Computed values

With HSE06@PBE, we obtain for a sheet of SnO2 a calculated minimum direct band gap of 4.897 eV. Calculations on ordered In0.25Al0.75N (#156) (external pressure of 4 GPa) with HSE06 yield a calculated minimum direct band gap of 2.606 eV. Calculations on InGaS2 (P-6m2) with GW (G0W0 from PBE) yield a calculated minimum direct band gap of 1.876 eV. Calculations on ordered In0.5Al0.5Sb (#115) ((001) biaxial strain, ε = +1.5%) with SCAN yield a calculated minimum direct band gap of 0.670 eV. With GW (G0W0 from PBE), we obtain for Sc3InAl2N6 (#156) (external pressure of 8 GPa) a calculated minimum direct band gap of 2.340 eV. Calculations on KBBF (KBe2BO3F2) ((0001) biaxial strain, ε = -1.5%) with PBE yield a calculated minimum direct band gap of 5.984 eV. Experimentally, unstrained KBe2BO3F2 (R32) has an optical gap of 8.45 eV (UV absorption edge). With PBEsol, we obtain for SnGeSi2O8 (#35) a calculated minimum direct band gap of 2.427 eV. Calculations on HfSi2O6 (#21) with PBEsol yield a calculated minimum direct band gap of 5.203 eV. With HSE06@PBE, we obtain for RbLiTa2O6 (#225) a calculated minimum direct band gap of 3.991 eV. Calculations on rutile TiO2 (#136) with GFN1-xTB (tight binding) yield a calculated minimum direct band gap of 1.492 eV. Experiment gives it a smallest direct gap of 3.2 eV (rutile). With LDA, we obtain for Mg2PCl (R3m) (remark: doubtful: the gap is so narrow that the bands may be crossed or inverted) a calculated minimum direct band gap of 0.058 eV. With HSE06, we obtain for In4GeO8 (#12) a calculated minimum direct band gap of 2.941 eV. With AM05, we obtain for CsTlF3 (#225) ((110) biaxial strain, ε = +0.8%) a calculated minimum direct band gap of 2.698 eV. With PBEsol, we obtain for FeGa3 (P42/mnm) (+1.2% biaxial strain in the (001) plane) a calculated minimum direct band gap of 0.662 eV. With HSEsol, we obtain for ordered W0.5Mo0.5S2 (#187) a calculated minimum direct band gap of 2.079 eV. Experiment gives W0.5Mo0.5S2 (alloy, P63/mmc) a smallest direct gap of 1.86 eV (300 K, A exciton transition energy, exciton binding not added). Calculations on NaAlH4 (#137) with PBEsol yield a calculated minimum direct band gap of 3.850 eV. With GW (G0W0 from PBE), we obtain for MgSnN2 (#122) a calculated minimum direct band gap of 1.884 eV. Measurements on MgSnN2 (alloy, Fm-3m) find a band gap of 2.3 eV. Calculations on RbAuC2N2 (R-3) (-1.6% biaxial strain in the (0001) plane) with revPBE yield a calculated minimum direct band gap of 3.615 eV. Calculations on Al4Se3S (P3m1) with LDA yield a calculated minimum direct band gap of 2.124 eV. Calculations on a sheet of GeBi2S2Te2 with r2SCAN yield a calculated minimum direct band gap of 1.265 eV. Calculations on a 2D form of MoSSe (in-plane strain: +2%, biaxial) with r2SCAN yield a calculated minimum direct band gap of 1.443 eV. Calculations on WMoSSe3 (#156) with HSE06 yield a calculated minimum direct band gap of 2.022 eV. Calculations on Bi4Sb2Te9 (#12) with HSE06@PBE yield a calculated minimum direct band gap of 0.392 eV. Calculations on ordered Mg0.2Hg0.8Se (#119) with PBE0 yield a calculated minimum direct band gap of 0.847 eV. Calculations on CdZnSSe (#25) (uniaxial strain ∥ [001]: +0.8%) with MS2 yield a calculated minimum direct band gap of 1.190 eV. Experiment gives Cd0.5Zn0.5S0.5Se0.5 (wurtzite, P63mc) a band gap of 2.43 eV (film, 300 K, optical transmission).